{"compound": "spinel Sn3N4", "method": "HSE06", "calculated smallest direct band-gap energy E_g,dir [eV]": 1.79, "measured": "band gap = 1.55 eV (γ, spinel)"}
{"compound": "NaCl-type TmTe", "system": "4f states included as valence states", "method": "r2SCAN+rVV10", "remark": "the same as its TO mode, since it is a metal in this method", "wavenumber of the LO mode at the zone centre [1/cm]": 134, "measured": "zone-centre LO phonon = 146 cm⁻¹ (IR reflectivity)"}
{"compound": "C16 Zr2Ni", "space_group": "I4/mcm", "system": "on the r2SCAN structure", "method": "RPA", "remark": "from hcp Zr", "formation energy from the elements [eV atom⁻¹]": -0.3, "measured": "formation enthalpy = -93.5 kJ/mol (by direct synthesis calorimetry)"}
{"compound": "skutterudite CoSb3", "method": "r2SCANh", "elastic stiffness constant C33 [GPa]": 209, "elastic stiffness constant C44 [GPa]": 61.2, "elastic stiffness constant C66 [GPa]": 61.2}
{"compound": "columbite-type MgNb2O6", "method": "revPBE+D3", "formation energy from the elements [eV atom⁻¹]": -2.6, "measured": "formation enthalpy = -2576 kJ/mol, or -2.966 eV/atom (powder, DSC heat of reaction of MgO with Nb2O5)"}
{"compound": "alpha-P4S3", "method": "RPBE", "remark": "it relaxed far from the starting structure", "formation energy from the elements [eV atom⁻¹]": -0.2, "measured": "formation enthalpy = -155 kJ/mol (298 K, relative to red phosphorus)"}
{"compound": "Rb4Ge(P2Se6)2", "space_group": "Pca21", "method": "PBE", "formation energy from the elements [eV atom⁻¹]": -0.6}
{"compound": "tetragonal CdMoTeO6", "space_group": "P-421m", "system": "based on the r²SCAN-rVV10 crystal structure", "method": "HSE06 with spin-orbit coupling", "calculated energy gap [eV]": 4.3, "measured": "band gap = 3.59 eV (tetragonal)"}
{"compound": "orthorhombic AgIO3", "space_group": "Pca21", "method": "HSE06", "calculated energy gap [eV]": 4.1, "measured": "band gap = 3.4 eV (approximate value)"}
{"compound": "orthorhombic La4FeSb2S10", "space_group": "Pbcm", "method": "r2SCAN", "formation energy from the elements [eV atom⁻¹]": -1.6}
{"compound": "hexagonal NbCo3", "space_group": "P63mc", "method": "r2SCANh", "unit-cell parameter a [Å]": 4.769, "lattice constant c [Å]": 15.603}
{"compound": "P2Se5", "space_group": "P21/c", "method": "HSEsol", "calculated smallest direct band-gap energy E_g,dir [eV]": 2.06}
{"compound": "lacunar spinel GaNb4S8", "method": "PBE0", "mean atomic volume [A^3/atom]": 19, "measured": "volume = 19.15 Å³/atom (50 K, diffraction)"}
{"compound": "chalcopyrite AgGaTe2", "method": "r2SCAN", "unit-cell parameter a [Å]": 6.366, "lattice constant c [Å]": 12.118, "measured": "a = 6.301, c = 11.96 Å (chalcopyrite, 298 K)"}
{"compound": "Cd2SiO4", "space_group": "Fddd", "method": "HSE06+D3", "formation energy from the elements [eV atom⁻¹]": -2.0}
{"compound": "cubic PrRu4P12", "space_group": "Im-3", "method": "r2SCAN", "ν (polycrystalline)": 0.237}
{"compound": "ZB InAs", "method": "PBE", "elastic stiffness constant C33 [GPa]": 70.6, "elastic stiffness constant C44 [GPa]": 33.5, "elastic stiffness constant C66 [GPa]": 33.5, "measured": "C44 = 39.59 GPa (single crystal, 293 K)"}
{"compound": "rhombohedral K2Mg(CO3)2", "space_group": "R-3m", "method": "LAK", "calculated energy gap [eV]": 5.0}
{"compound": "orthorhombic Sb2Se3", "space_group": "Pnma", "method": "r2SCAN+rVV10", "calculated energy gap [eV]": 1.1, "measured": "band gap = 1.2 eV (orthorhombic)"}
{"compound": "L12 CrPt3", "method": "r2SCAN", "mean atomic volume [A^3/atom]": 15, "measured": "volume = 14.52 Å³/atom (diffraction)"}
{"compound": "rhombohedral Cs4PbBr6", "method": "B3LYP", "remark": "the highest polar mode's", "TO phonon wavenumber at the Brillouin zone centre [1/cm]": 93.8}
{"compound": "monoclinic KSb5S8", "space_group": "Pc", "method": "rev-vdW-DF2", "formation energy from the elements [eV atom⁻¹]": -0.5}
{"compound": "thiospinel MnCr2S4", "method": "HSE06+D3", "remark": "D3 may have made this false", "mean atomic volume [A^3/atom]": 18, "measured": "volume = 18.45 Å³/atom (diffraction)"}
{"compound": "monoclinic Li2In2SiS6", "space_group": "Cc", "method": "revPBE", "unit-cell parameter a [Å]": 12.420, "b-axis lattice constant [Å]": 7.296, "lattice constant c [Å]": 12.411, "∠(a, c) [deg]": 109.70, "measured": "a = 12.074, b = 7.022, c = 12.08 Å (single crystal, 296 K, single-crystal diffraction, on the paper's own axes)"}
{"compound": "monazite NdPO4", "method": "optB88-vdW", "formation energy from the elements [eV atom⁻¹]": -3.2, "measured": "formation enthalpy = -1965 kJ/mol (monazite, powder, 298.15 K, high temperature drop solution calorimetry)"}
{"compound": "tetragonal La5Si3", "space_group": "I4/mcm", "method": "rVV10", "spin magnetic moment μ_S on the lanthanum atom [μ_B]": 0.00}
{"compound": "cubic Ca4Al6WO16", "space_group": "I-43m", "method": "rev-vdW-DF2", "elastic stiffness constant C33 [GPa]": 108, "elastic stiffness constant C44 [GPa]": 52.0, "elastic stiffness constant C66 [GPa]": 52.0}
{"compound": "wurtzite-derived ZnSiN2", "method": "revTPSS", "mean atomic volume [A^3/atom]": 10}
{"compound": "cubic ZnSe", "method": "revPBE", "remark": "of the electrons alone, at long wavelengths", "optical index n": 2.69, "birefringence Δn": 0.000, "measured": "refractive index = 2.6 (cubic, single crystal, at 633 nm)"}
{"compound": "AlVTe2O8", "space_group": "P21/c", "method": "BLYP", "mean atomic volume [A^3/atom]": 15, "measured": "volume = 13.05 Å³/atom (298 K, diffraction)"}
{"compound": "trigonal RbFeMo2O8", "space_group": "P-3m1", "method": "B3LYP", "unit-cell parameter a [Å]": 5.735, "lattice constant c [Å]": 7.868, "measured": "a = 5.69, c = 7.48 Å"}
{"compound": "rutile IrO2", "method": "SCAN", "formation energy from the elements [eV atom⁻¹]": -1.0, "measured": "formation enthalpy = -243 kJ/mol (298 K, Barin thermochemical tables)"}